DFT results

TPSSh gives ZrRhP (F-43m) a calculated band gap of 1.8 eV.
MACE-MPA-0 (machine-learned potential) gives LiYPtSi (F-43m) a heat of formation of -0.8 eV per atom.
r2SCAN+D3(BJ)-ATM gives Se4O9 (R-3) (-3% biaxial strain in the (0001) plane, other dimensions held) a calculated smallest valence-to-conduction band gap at the same k-point of 2.414 eV.
DFT (r2SCAN) predicts that Mg2ZrO4 (Pbam) has an average volume per atom of 11 Å³/atom.
DFT-LDA gives TaPd2P2 (P-3m1) (on the lattice of ZrPd2P2) a DOS within ~0.2 eV of EF of 0.543 states/eV per atom.
In the lab, unstrained Al2Se3 (Cc) shows a volume of 24.63 Å³/atom (diffraction). HISS predicts that Al2Se3 (Cc) (-1% biaxial strain in the (001) plane) has an average volume per atom of 25 Å³/atom.
PET-MAD-S 1.6 (machine-learned potential) gives MgHg2Zn3S6 (P3m1) (at 1.5 GPa) a lowest Γ-point phonon frequency excluding acoustic modes (imaginary reported as negative) of 19.49 cm-1.
DFT (PBEsol) gives Ga2AlP2N (I-4m2) an incompressibility of 105 GPa.
DFT (PBEsol) gives PtIr2 (P-3m1) a ρ(300 K) of 7 μΩ-cm.
DFT (r2SCAN) predicts that MgSbSe2Br (C2/m) has a heat of formation of -1.0 eV per atom.
hybrid DFT (HSE06) gives ordered Si0.5Sn0.5 (P-6m2) a calculated band gap of 0.7 eV.
DFT (r2SCAN) gives PbSi4C (Imm2) (remark: without LO-TO splitting) a highest phonon wavenumber at q = 0 (without LO–TO splitting) of 632 cm-1.
DFT (PBEsol) gives Ti2ZrVGe2 (P-4m2) (-1.5% biaxial strain in the (001) plane) a lowest Γ-point phonon frequency excluding acoustic modes (imaginary reported as negative) of 111.6 cm-1.
DFT (r2SCAN) gives B7N4P3 (I-4m2) a length of lattice vector a of 2.851 angstrom, a c of 28.05 angstrom, a theoretical density of 3.271 g/cm³, an average nearest-neighbor distance of 1.730 angstrom, a smallest first-neighbour distance of nitrogen of 1.659 angstrom and a first-shell N bond distance (max.) of 1.669 angstrom.
PET-OMAD-S (machine-learned potential) predicts that Pb4CdSTe4 (R-3m) (-1.6% biaxial strain in the (0001) plane) has a lowest Γ-point phonon frequency excluding acoustic modes (imaginary reported as negative) of 31.35 cm-1.
DFT (PBEsol) gives ordered ZrTaSi0.75Ge0.25 (Amm2) (remark: doubtful: it relaxed to a cell whose proportions differ from the given one's by over 8%) an average volume per atom of 18 Å³/atom.
DFT (PBEsol) gives AcHgO6I (P312) (-1.5% biaxial strain in the (0001) plane) a lowest Γ-point phonon frequency excluding acoustic modes (imaginary reported as negative) of -37.47 cm-1, a relative permittivity εr (electronic contribution, averaged over directions) of 4.217, a n∞ (orientational average) of 2.053 and a linear birefringence (e-ray index minus o-ray index) of -0.128.
PET-OMAD-S+D3(BJ) (machine-learned potential) gives ZnSiO3 (R3c) a lowest Γ-point phonon frequency excluding acoustic modes (imaginary reported as negative) of 109.8 cm-1, a κl,avg (300 K) of 9.440 W/(m K), a phonon thermal conductivity perpendicular to the c-axis at room temperature of 9.104 W/(m K), a κph ∥ c at room temperature of 10.11 W/(m K) and an average lattice thermal conductivity of the isotopically pure crystal at room temperature of 9.611 W/(m K).
hybrid DFT (HSE06) gives Cs2KInBr4 (P2/m) (at 1.5 GPa) a calculated band gap of 3.6 eV.
DFT (r2SCAN) predicts that Ca2MgN2 (C2/m) has an average of the 3 shortest interatomic distances from the Mg site of 2.067 angstrom.
r2SCAN+D3(BJ) predicts that HfSn2S6 (R-3) (at 0.5 GPa) has a length of lattice vector a of 6.330 angstrom, a c of 17.66 angstrom, a theoretical density of 4.946 g/cm³, an average nearest-neighbor distance of 2.562 angstrom, a smallest first-neighbour distance of sulfur of 2.562 angstrom and a first-shell S bond distance (max.) of 2.566 angstrom.
DFT (PBEsol) predicts that Gd3GaO (Pm-3m) (-3.6% uniaxial strain along [001], other dimensions held) (remark: not the ground state) has a magnetic moment of 4.3 μ_B/atom.
hybrid DFT (HSE06) predicts that SrAcAlO4 (I4mm) has a calculated band gap of 4.7 eV.
Experimentally, TaN (P-62m) at ambient pressure has a volume of 11.34 Å³/atom (diffraction). r2SCAN+SOC gives ε-TaN (P-62m) (at 2 GPa) an average volume per atom of 11 Å³/atom.